AgCoSbTe3 (P21, no. 4) by r2SCAN+rVV10 → shear elastic modulus 34 GPa, Young modulus 88 GPa
potassium sulfocyanate (Pbcm, no. 57) by r2SCAN+rVV10 → shear elastic modulus 12 GPa, Young modulus 31 GPa
C40 tantalum digermanide by DFT-PBEsol → shear elastic modulus 115 GPa, Young modulus 281 GPa
La3Hf4N8 (R-3m, no. 166) by DFT-r2SCAN → shear elastic modulus 116 GPa, Young modulus 288 GPa
rhombohedral Bi2Te3 (R-3m) by r2SCAN+D4 → shear elastic modulus 17 GPa, Young modulus 42 GPa; vs expt.: shear modulus = 18 GPa (polycrystal, 300 K, resonant ultrasound), Young's modulus = 32 GPa
Ag2CdSnSe2S2 (P2/m) by r2SCAN+rVV10 → shear elastic modulus 29 GPa, Young modulus 77 GPa
CrV5F24 (P-1, no. 2) by r2SCAN+rVV10 → shear elastic modulus 25 GPa, Young modulus 59 GPa
La3NiBi (Pnma, no. 62) by DFT-r2SCAN → shear elastic modulus 24 GPa, Young modulus 61 GPa
NaLi11Cu6Sn5Ge (P3m1, no. 156) by DFT-r2SCAN → shear elastic modulus 34 GPa, Young modulus 85 GPa
Ca2Ni3O8 (C2/m, no. 12) by r2SCAN+U → shear elastic modulus 61 GPa, Young modulus 161 GPa
Ti8Nb3SbO26 (P2/m) by DFT-r2SCAN → shear elastic modulus 66 GPa, Young modulus 176 GPa
NaYMgMoO6 (Pc, no. 7) by DFT-r2SCAN → shear elastic modulus 74.5 GPa, Young modulus 191 GPa
BaCaFe2O5 (P4/mmm, no. 123) by r2SCAN+U → shear elastic modulus 70 GPa, Young modulus 179 GPa
MnSn3O8 (Pmmm, no. 47) by r2SCAN+rVV10 → shear elastic modulus 103 GPa, Young modulus 266 GPa
ordered Mg0.25Cd0.75Te (I-42m, no. 121) by DFT-r2SCAN → shear elastic modulus 14 GPa, Young modulus 37 GPa
Mn2CrSbO6 (P-1) by r2SCAN+U → shear elastic modulus 59 GPa, Young modulus 157 GPa
GaV3O9 (C2/c, no. 15) by DFT-r2SCAN → shear elastic modulus 30 GPa, Young modulus 74 GPa
RuW2Se4 (P-1, no. 2) by r2SCAN+rVV10 → shear elastic modulus 35 GPa, Young modulus 88 GPa
KNd2CuS4 (Cmcm, no. 63) by DFT-r2SCAN → shear elastic modulus 30 GPa, Young modulus 75 GPa
Fe7Cu6Si3 (P4/mmm) by DFT-r2SCAN → shear elastic modulus 62 GPa, Young modulus 166 GPa
CsIr2B2 (I4/mmm, no. 139) by DFT-r2SCAN → shear elastic modulus 39 GPa, Young modulus 100 GPa
La2SnBi (Cmcm, no. 63) by r2SCAN+rVV10 → shear elastic modulus 28 GPa, Young modulus 72 GPa
LiTaAl2 (P4/mmm, no. 123) by DFT-PBEsol → shear elastic modulus 63 GPa, Young modulus 153 GPa
AlZrTe (P4/nmm, no. 129) by DFT-r2SCAN → shear elastic modulus 49 GPa, Young modulus 123 GPa
Cu2Ta4O11 (C2/c) by r2SCAN+U → shear elastic modulus 49 GPa, Young modulus 136 GPa
CaSnN2 (Pna21, no. 33) by r2SCAN+rVV10 → shear elastic modulus 34 GPa, Young modulus 93 GPa
Pd7PtIn2Al2 (Pm, no. 6) by r2SCAN+rVV10 → shear elastic modulus 50 GPa, Young modulus 137 GPa
PbTiO4 (C2/c, no. 15) by r2SCAN+rVV10 → shear elastic modulus 55 GPa, Young modulus 148 GPa
BaBiInS4 (Pnma, no. 62) by r2SCAN+rVV10 → shear elastic modulus 27 GPa, Young modulus 72 GPa
delafossite silver aluminum oxide (R-3m, no. 166) by r2SCAN+rVV10 → shear elastic modulus 63 GPa, Young modulus 168 GPa
Ba3BiO5 (C2/m, no. 12) by r2SCAN+rVV10 → shear elastic modulus 28 GPa, Young modulus 75 GPa
brucite magnesium dihydroxide by r2SCAN+rVV10 → shear elastic modulus 46 GPa, Young modulus 109 GPa; vs expt.: shear modulus = 35.8 GPa (Brillouin elastic constants)